In experiments on Li2O (Fm-3m), the melting point is 1427 °C (antifluorite). According to DFT-r2SCAN, cubic Li2O (space group Fm-3m, no. 225) has a melting temperature Tm of 1576 K.
As measured, CaO (cubic, Fm-3m) at ambient pressure has a melting point of 2898 °C, or 3171 K. According to DFT-r2SCAN, CaO (8 GPa) has a melting temperature Tm of 3811 K.
Experimentally, TlBiS2 (R-3m) at ambient pressure has a melting point of 740 °C. At the DFT-r2SCAN level, rhombohedral TlBiS2 (space group R-3m, no. 166) (4 GPa) shows a melting temperature Tm of 1278 K.
Experimentally, BaS (Fm-3m) has a melting point of 2227 °C. At the DFT-r2SCAN level, NaCl-type BaS shows a melting temperature Tm of 2337 K.
When LaCl3 (P63/m) is measured, the melting point is 1133 K (anhydrous). According to DFT-r2SCAN, hexagonal LaCl3 (space group P63/m) has a melting temperature Tm of 918.6 K.
Measurements on SnTe (Fm-3m) find a melting point of 1079 K (CRC Handbook value). At the DFT-PBEsol level, rocksalt SnTe (space group Fm-3m, no. 225) shows a melting temperature Tm of 959.5 K.
Experiment gives Mg2Pb (Fm-3m) at ambient pressure a melting point of 828 K. At the DFT-r2SCAN level, Mg2Pb (space group Fm-3m) (at 3 GPa) shows a melting temperature Tm of 815.0 K.
When LiCl (Fm-3m) is measured, the melting point is 887 K (cubic). According to DFT-r2SCAN, B1 LiCl has a melting temperature Tm of 835.7 K.
In experiments on CoSi (P213) at ambient pressure, the melting point is 1733 K. At the DFT-r2SCAN level, FeSi-type CoSi (4 GPa) shows a melting temperature Tm of 2073 K.
As measured, Ca2Pb (Pnma) has a melting point of 1478 K (quoted from the Ca-Pb phase diagram). According to DFT-r2SCAN, cubic Ca2Pb (space group Fm-3m, no. 225) has a melting temperature Tm of 1320 K.
As measured, PbFCl (P4/nmm) at ambient pressure has a melting point of 606 °C. According to DFT-r2SCAN, matlockite (PbFCl) (space group P4/nmm, no. 129) (4 GPa) has a melting temperature Tm of 1233 K.
Experiment gives SrO (cubic, Fm-3m) at ambient pressure a melting point of 2531 °C. According to DFT-r2SCAN, rock-salt SrO (space group Fm-3m) (at 4 GPa) has a melting temperature Tm of 3195 K.
As measured, MgO (periclase, Fm-3m) at ambient pressure has a melting point of 3072 K. At the DFT-r2SCAN level, MgO (space group Fm-3m) (at 9 GPa) shows a melting temperature Tm of 3954 K.
Experimentally, ZnGeAs2 (I-42d) has a melting point of 1150 K (approximate). According to DFT-PBEsol, chalcopyrite ZnGeAs2 has a melting temperature Tm of 861.6 K.
Experimentally, AlSb (F-43m) has a melting point of 1330 K (sphalerite). At the DFT-r2SCAN level, AlSb shows a melting temperature Tm of 1395 K.